PET-OMat-S (machine-learned potential) gives trigonal WVN$_2$ (tungsten vanadium nitride) (P3m1, trigonal) an incompressibility of 352 GPa.

r2SCAN predicts that trigonal Co$_2$NiSi$_6$ (cobalt nickel silicide) (P-3m1, trigonal) (at 8 gigapascals) has an electronic DOS in a window of about ±0.2 eV centered on the Fermi energy of 0.199 states/eV per atom.

PBE gives NaLaZr2O6 (Cm) a cell parameter a of 5.913 Å, a b of 5.810 Å, a length of lattice vector c of 8.348 Å, a theoretical density of 5.099 g/cc, a mean distance to the closest neighbouring atom of 2.136 Å and a conventional unit cell angle β of 90.04 degrees.

PBE predicts that wurtzite GaN (P63mc) (+3% biaxial strain in the (11-20) plane) has an atomic volume of 12.3 Å³/atom. As measured, unstrained GaN (P63mc) has a volume of 11.52 Å³/atom (diffraction).

WC predicts that rhombohedral ordered Mg$_{0.625}$Hg$_{0.375}$S$_{0.5}$Se$_{0.5}$ (R3m, rhombohedral) (+3% (0001) biaxial strain, out-of-plane dimension fixed) has a computed bandgap energy of 0.19 eV.

LDA+U gives orthorhombic MgHfO$_3$ (magnesium hafnium oxide) (Cmce, orthorhombic) an electron band mass of 0.56 m0.

PBE predicts that Sr2TaSnO6 (P4/mmm) (remark: doubtful) has an electronic DOS in a window of about ±0.2 eV centered on the Fermi energy of 0.096 states/eV per atom.

SevenNet-0 (machine-learned potential) gives tetragonal intermetallic RhIrAl$_2$ (P4/mmm, tetragonal) a softest optical mode frequency at q = 0 (negative if unstable) of 85.49 cm-1.

MACE-MPA-0 (machine-learned potential) gives tetragonal LaRu$_2$Ge$_2$ (lanthanum ruthenium germanide) (I4/mmm, tetragonal) (+2% (110) biaxial strain, out-of-plane dimension fixed) a strain energy E$_s$ of 12.46 meV per atom and an average in-plane normal stress (+ tensile, − compressive) of 4.970 GPa.

LAK gives monoclinic Bi$_2$Te$_3$ (bismuth telluride) (C2/c, monoclinic) (remark: doubtful: it relaxed to a cell whose proportions differ from the given one's by over 8%) a computed minimum direct band gap of 1.009 eV. As measured, Bi2Te3 (R-3m) has a smallest direct gap of 0.18 eV.

r2SCAN predicts that orthorhombic H2HgGeO4 (Pmc21) (keeping the H2HgSiO4 lattice) (remark: doubtful: a control may not isolate what it is meant to, or may not be quite as described) has a hole conductivity effective mass (directional harmonic mean) of 1.743 m0.

r2SCAN predicts that Li2InGaO4 (C2/m) (remark: doubtful) has a hole conductivity effective mass (directional harmonic mean) of 1.297 m0.

WC predicts that orthorhombic ordered Zr$_{0.5}$Ti$_{0.5}$O$_2$ (Pmma, orthorhombic) (+1.5% axial strain in the [010] direction) has a computed bandgap energy of 2.01 eV. When unstrained Zr0.5Ti0.5O2 (alloy, Pbcn) is measured, the band gap is 3.65 eV (diffuse reflectance at room temperature).

LDA predicts that monoclinic PtPd$_2$NiSi$_4$ (platinum palladium nickel silicide) (Pm, monoclinic) (biaxially strained by +1.5% in the (001) plane) has an atomic volume of 14.0 Å³/atom.

PBEsol predicts that trigonal Cd$_4$Hg$_2$SeTe$_5$ (P3m1, trigonal) (biaxially strained by -1.2% in the (0001) plane) has a strain energy E$_s$ of 2.488 meV per atom and an average in-plane normal stress (+ tensile, − compressive) of -0.923 GPa.

PBEsol gives trigonal Cd$_3$BeSe$_3$Te (P3m1, trigonal) a hole conductivity effective mass (directional harmonic mean) of 0.232 m0, a modulus of rigidity (Hill average) of 18.00 GPa, a Young's modulus (Voigt–Reuss–Hill average) of 48.52 GPa, a C11 of 74.41 GPa and a C12 of 40.27 GPa.